DFT results

According to LAK, hexagonal Pd₂Si has a compressional wave velocity vp of 4.92 km s⁻¹, a transverse sound velocity vt of 2.19 km s⁻¹ and a characteristic Debye temperature Θ of 287 K. In the lab, it shows a Debye temperature of 337 K (calorimetric, low-temperature specific heat). According to SCAN, cubic GaSb has a compressional wave velocity vp of 4.25 km s⁻¹, a transverse sound velocity vt of 2.48 km s⁻¹ and a characteristic Debye temperature Θ of 266 K. Experiment gives it a longitudinal speed of sound of 4.26 km/s (298 K), a transverse speed of sound of 2.52 km/s and a Debye temperature of 265 K (bulk value). According to revTPSS, YAuGe [P6₃mc, no. 186] has a compressional wave velocity vp of 4.25 km s⁻¹, a transverse sound velocity vt of 2.37 km s⁻¹ and a characteristic Debye temperature Θ of 287 K. When it is measured, the Debye temperature is 289 K (calorimetric, T^3 term of the low-temperature specific heat). According to rVV10, monoclinic ZnWO₄ has a compressional wave velocity vp of 5.30 km s⁻¹, a transverse sound velocity vt of 2.57 km s⁻¹ and a characteristic Debye temperature Θ of 377 K. At the vdW-DF3-opt2 level, half-Heusler MnNiSb [F4̄3m, no. 216] shows a compressional wave velocity vp of 4.90 km s⁻¹, a transverse sound velocity vt of 2.55 km s⁻¹ and a characteristic Debye temperature Θ of 332 K. In experiments on it, the Debye temperature is 312 K (bulk value, inelastic neutron scattering). At the revPBE+D3 level, Ce3Pd3Bi4 [I-43d] shows a compressional wave velocity vp of 3.62 km s⁻¹, a transverse sound velocity vt of 1.94 km s⁻¹ and a characteristic Debye temperature Θ of 223 K. According to vdW-DF2, gamma-CuI [F-43m] has a compressional wave velocity vp of 3.00 km s⁻¹, a transverse sound velocity vt of 1.49 km s⁻¹ and a characteristic Debye temperature Θ of 156 K. In experiments on CuI (F-43m), the longitudinal speed of sound is 2.797 km/s (zincblende, single crystal, 300 K, Hill average of single-crystal constants, ultrasonic pulse) and the Debye temperature is 181 K (zincblende). According to RPBE, V₄O₇ [P1̄, no. 2] has a compressional wave velocity vp of 8.03 km s⁻¹, a transverse sound velocity vt of 4.24 km s⁻¹ and a characteristic Debye temperature Θ of 643 K. Experiment gives it a Debye temperature of 729 K. At the r²SCAN+D3 level, BaMn2As2 [I4/mmm] shows a compressional wave velocity vp of 4.06 km s⁻¹, a transverse sound velocity vt of 2.36 km s⁻¹ and a characteristic Debye temperature Θ of 272 K. As measured, BaMn2As2 (I4/mmm) has a Debye temperature of 246 K (tetragonal ThCr2Si2-type, calorimetric, low-temperature heat capacity). According to BLYP, filled skutterudite EuRu₄Sb₁₂ has a compressional wave velocity vp of 4.08 km s⁻¹, a transverse sound velocity vt of 2.26 km s⁻¹ and a characteristic Debye temperature Θ of 251 K. Experimentally, it has a Debye temperature of 262 K (filled skutterudite, single crystal, calorimetric, fitted together with an Einstein mode). According to vdW-DF-cx, LiNbO3-type LiTaO₃ has a compressional wave velocity vp of 5.81 km s⁻¹, a transverse sound velocity vt of 3.47 km s⁻¹ and a characteristic Debye temperature Θ of 521 K. Experimentally, LiTaO3 (R3c) has a longitudinal speed of sound of 6.19 km/s, a transverse speed of sound of 3.514 km/s (trigonal, 298 K, Hill average of measured adiabatic single-crystal elastic constants) and a Debye temperature of 527.6 K (trigonal, 298 K, from elastic constants, Hill average of single-crystal elastic constants). At the LAK level, Ba [Im3̄m, no. 229] shows a compressional wave velocity vp of 2.23 km s⁻¹, a transverse sound velocity vt of 1.27 km s⁻¹ and a characteristic Debye temperature Θ of 100 K. In experiments on it, the longitudinal speed of sound is 2080 m/s (bcc, 293 K), the transverse speed of sound is 1160 m/s (295 K) and the Debye temperature is 110 K (low temperature).